Simulation summary

formula; symmetry; method; calculated energy gap [eV]; measured
MgGa2Se4; I-42m; LC-ωPBE; 6.77; MgGa2Se4 (defect chalcopyrite-like, tetragonal, I-4): band gap 2.96 eV (powder, 300 K, UV-Vis-NIR diffuse reflectance)